{"formula": "B1 lead monotelluride", "experiment": "smallest direct gap 0.32 eV (rocksalt, 300 K)", "xc": "PBE", "calculated smallest direct gap [eV]": 0.685}
{"formula": "LaYSc2O6", "sg": "I-42m", "case": "lattice fixed to that of LaYAl2O6", "xc": "PBEsol", "calculated smallest direct gap [eV]": 3.215}
{"formula": "PbSn3O4", "sg": "Cm", "case": "at 2 GPa", "xc": "rev-vdW-DF2", "calculated smallest direct gap [eV]": 1.410}
{"formula": "4H-Si", "sg": "P63/mmc", "case": "+3% biaxial strain in the (11-20) plane", "experiment": "unstrained Si (phase not stated): smallest direct gap 3.4 eV (4.2 K, at the Γ point)", "xc": "GW (G₀W₀@PBE)", "calculated smallest direct gap [eV]": 1.642}
{"formula": "Hf2TiS3Se3", "sg": "Cm", "case": "-1.5% biaxial strain parallel to (001)", "xc": "r²SCAN+D3(BJ)", "calculated smallest direct gap [eV]": 0.418}
{"formula": "Mg4SSe3", "sg": "Pm", "case": "under uniaxial strain of -1.2% in the [001] direction", "xc": "HSE06@PBE", "calculated smallest direct gap [eV]": 3.741}
{"formula": "In2GaP3", "sg": "I-4m2", "xc": "HSE06@PBE", "calculated smallest direct gap [eV]": 1.575}
{"formula": "GeSi3O8", "sg": "C2", "case": "-2.4% biaxial strain parallel to (001)", "xc": "PBE", "calculated smallest direct gap [eV]": 4.985}
{"formula": "Hf2ZrSnO8", "sg": "P-42m", "xc": "PBEsol", "calculated smallest direct gap [eV]": 3.789}
{"formula": "rock-salt RbCl", "sg": "Fm-3m", "experiment": "band gap 8.2 eV (NaCl type)", "xc": "HSE06+D4", "calculated smallest direct gap [eV]": 6.118}
{"formula": "Sr2HgB2O6", "sg": "R-3m", "case": "on the lattice of Ba2HgB2O6", "xc": "PBEsol", "calculated smallest direct gap [eV]": 1.200}
{"formula": "W3MoO12", "sg": "Pmmm", "xc": "PBE0@PBE", "calculated smallest direct gap [eV]": 2.575}
{"formula": "Ga2AlSb2As", "sg": "P3m1", "xc": "HSE06@PBE", "calculated smallest direct gap [eV]": 0.828}
{"formula": "W2SSe3", "sg": "Pmn21", "case": "strained +1.8% in shear between [100] and [010]", "xc": "HSE06@PBE", "calculated smallest direct gap [eV]": 1.663}
{"formula": "NaYSn2O6", "sg": "P4/mmm", "xc": "HSE06@PBE", "calculated smallest direct gap [eV]": 4.057}
{"formula": "tetragonal perovskite barium metatitanate", "case": "+0.8% biaxial strain parallel to (100)", "experiment": "unstrained BaTiO3 (tetragonal, P4mm): smallest direct gap 3.05 eV (single crystal, 298 K, from k^2 extrapolation, optical absorption edge)", "xc": "HSEsol", "calculated smallest direct gap [eV]": 3.659}
{"formula": "GeSi7", "sg": "Pm", "case": "strained +1.5% in shear between [010] and [100]", "xc": "PBE0@PBE", "calculated smallest direct gap [eV]": 1.574}
{"formula": "Sn4Ge4Te9S3", "sg": "P1", "xc": "GLLB-SC", "calculated smallest direct gap [eV]": 0.806}
{"formula": "GST-124 (GeSb2Te4)", "case": "two-dimensional crystal", "xc": "HSE06@PBE", "calculated smallest direct gap [eV]": 0.866}
{"formula": "4H-carborundum", "sg": "P63mc", "case": "at 8 GPa", "experiment": "SiC (cubic, F-43m) at ambient pressure: smallest direct gap 6.0 eV (300 K)", "xc": "GW (G₀W₀@PBE)", "calculated smallest direct gap [eV]": 4.361}
{"formula": "HgSbSeS2", "case": "sheet", "xc": "HSE06@PBE", "calculated smallest direct gap [eV]": 1.901}
{"formula": "Mo2SSe3", "case": "two-dimensional crystal", "xc": "PBE0@PBE", "calculated smallest direct gap [eV]": 2.676}
{"formula": "In2Ga6Se5S3", "sg": "P3m1", "xc": "vdW-DF-cx", "calculated smallest direct gap [eV]": 0.778}
{"formula": "In2Al3BN6", "sg": "Cm", "xc": "HSE06@PBE", "calculated smallest direct gap [eV]": 2.732}
{"formula": "SiSn", "sg": "R-3m", "case": "+1% biaxial strain in the (11-20) plane", "xc": "GW (G₀W₀@PBE)", "calculated smallest direct gap [eV]": 0.823}
{"formula": "Rb3Au3Sb2", "sg": "R-3m", "case": "-2.25% uniaxial strain along [0001]", "xc": "HSE06@PBE", "calculated smallest direct gap [eV]": 1.603}
{"formula": "chalcopyrite zinc germanium diarsenide", "sg": "I-42d", "experiment": "band gap 1.15 eV (chalcopyrite, 300 K)", "xc": "HSE06", "calculated smallest direct gap [eV]": 0.839}
{"formula": "Pb6OS5", "sg": "C2/m", "xc": "PBE0@PBE", "calculated smallest direct gap [eV]": 1.198}
{"formula": "Ga3AlP2As2", "sg": "Pm", "case": "+0.8% biaxial strain in the (001) plane", "xc": "PBE", "calculated smallest direct gap [eV]": 1.058}
{"formula": "silicon(IV) oxide (SiO2)", "sg": "P6522", "case": "under uniaxial strain of +1.5% in the [0001] direction", "experiment": "unstrained SiO2 (P42/mnm): optical gap 8.75 eV (single crystal, 290 K, optical absorption threshold)", "xc": "HSE06", "calculated smallest direct gap [eV]": 7.511}
{"formula": "Mg5ZnTe6", "sg": "P31m", "xc": "PBEsol", "calculated smallest direct gap [eV]": 2.146}
{"formula": "In2SeS", "sg": "P-6m2", "xc": "HSE06", "calculated smallest direct gap [eV]": 1.349}